Computed values

## Sn$_{4}$N (space group Cmmm)
SCAN+rVV10 results
volume: 22.9 Å³/atom

## Nb3Mo2Ru (space group P4/mmm), on the lattice of V3Mo2Ru
r2SCAN meta-GGA results
phonon-limited resistivity at 300 K: 7.7 μΩ cm

## CdLi$_{2}$SiSe$_{2}$Te$_{2}$ (space group Fmm2)
DFT (PBEsol) results
formation energy: -0.62 eV/atom

## wurtzite BeTe (space group P63mc), -1.2% biaxial strain in the (0001) plane
N12-SX results
calculated band gap: 2.88 eV
experimental value: unstrained BeTe (zinc blende, F-43m): band gap = 2.8 eV (300 K, indirect, optical reflection)

## CrV$_{3}$Mo$_{2}$Nb$_{2}$C$_{4}$ (space group I4mm)
rVV10 results
density of states within about 0.4 eV of the Fermi level: 0.615 states/eV per atom

## MnCo (space group Pm$\bar{3}$m)
HSE12 results
calculated band gap: 0.00 eV

## Ag$_{2}$S (space group P2$_{1}$2$_{1}$2$_{1}$)
r2SCAN meta-GGA results
volume: 18.3 Å³/atom
experimental value: Ag2S (P21/c): volume = 18.95 Å³/atom (diffraction)

## In3PSb2 (space group P3m1)
HSE06 hybrid DFT results
formation energy: -0.21 eV/atom

## PbGeSiN$_{4}$ (space group Imma), same cell size and shape as SnGeSiN$_{4}$
MS0 results
calculated band gap: 0.70 eV

## ZrCd$_{2}$O$_{4}$ (space group Imma)
vdW-DF results
calculated smallest direct gap: 1.862 eV

## Bi$_{3}$Mg$_{4}$Cs (space group P4/mmm)
HSE06 hybrid DFT results
remark: without LO-TO splitting
highest zone-center phonon frequency: 260 cm-1

## CoNiS$_{2}$ (space group P$\bar{4}$m2)
rev-vdW-DF2 results
net magnetic moment: 0.00 μB/atom

## TiSe (space group P63/mmc), -1% uniaxial strain along [0001]
rMS-RPBEl results
volume: 17.1 Å³/atom
experimental value: unstrained TiSe (P63/mmc): volume = 17.06 Å³/atom (diffraction)

## TiSi$_{4}$C$_{5}$ (space group Imm2)
DFT (PBEsol) results
mean electron effective mass: 0.38 m_e

## In$_{2}$AgPS$_{2}$ (space group I$\bar{4}$m2)
r2SCAN meta-GGA results
volume: 25.0 Å³/atom

## LuSc2InN4 (space group Pmmm)
DFT (PBEsol) results
remark: without LO-TO splitting
highest zone-center phonon frequency: 603 cm-1

## chalcopyrite CuBSe$_{2}$, [001] axis strained uniaxially by -3%
r2SCAN meta-GGA results
remark: without LO-TO splitting
highest zone-center phonon frequency: 591 cm-1

## SrCaPt2Ga (space group Imm2), -1.5% biaxial strain in the (010) plane
r2SCAN meta-GGA results
volume: 22.0 Å³/atom

## GaSnCu$_{2}$P$_{4}$ (space group I$\bar{4}$)
r2SCAN+D3(BJ) results
volume: 19.5 Å³/atom

## Al$_{2}$LaSi$_{2}$ (space group P$\bar{3}$m1), (0001) in-plane biaxial strain of +3%
HSE06 hybrid DFT results
calculated band gap: 0.00 eV

## TaIn$_{2}$AsO$_{8}$ (space group Cmmm)
HISS results
mean electron effective mass: 0.62 m_e

## SnAgY$_{2}$ (space group Amm2)
HSE03 results
calculated band gap: 0.00 eV

## BiMgK (space group P4/nmm)
RS-DDH results
calculated smallest direct gap: 1.072 eV
experimental value: band gap = 0.02 eV (single crystal, 5.2 K, scanning tunnelling spectroscopy)

## ZrTa2PdZn2 (space group I4mm)
r2SCAN+D3(BJ)-ATM results
density of states within about 0.4 eV of the Fermi level: 0.780 states/eV per atom

## Zn$_{3}$Ca$_{2}$Se$_{4}$Te (space group Imm2)
r2SCAN meta-GGA results
hole mass (harmonic mean over directions): 1.020 m_e

## Zn5In2S8 (space group I-4m2)
r2SCAN meta-GGA results
mean electron effective mass: 0.20 m_e

## NbScSrBaO$_{6}$ (space group Cm), (001) in-plane biaxial strain of +1%
r2SCAN meta-GGA results
calculated smallest direct gap: 3.298 eV

## H$_{4}$SnNI$_{3}$ (space group R3)
r2SCAN+rVV10 results
hole mass (harmonic mean over directions): 0.273 m_e

## SnInZn (space group P4/nmm)
rev-vdW-DF2 results
volume: 24.7 Å³/atom

## SnCa$_{2}$F$_{8}$ (space group C2/m)
r2SCAN+D3(BJ) results
calculated smallest direct gap: 5.710 eV

## Hg$_{3}$Cd$_{3}$Se$_{5}$Te (space group P3m1), (10$\bar{1}$0) in-plane biaxial strain of -0.5%
DFT (PBEsol) results
remark: without LO-TO splitting
highest zone-center phonon frequency: 188 cm-1

## CsBrF$_{6}$ (space group R$\bar{3}$m)
HISS+SOC results
volume: 20.0 Å³/atom
experimental value: CsBrF6 (R-3): volume = 17.48 Å³/atom (diffraction)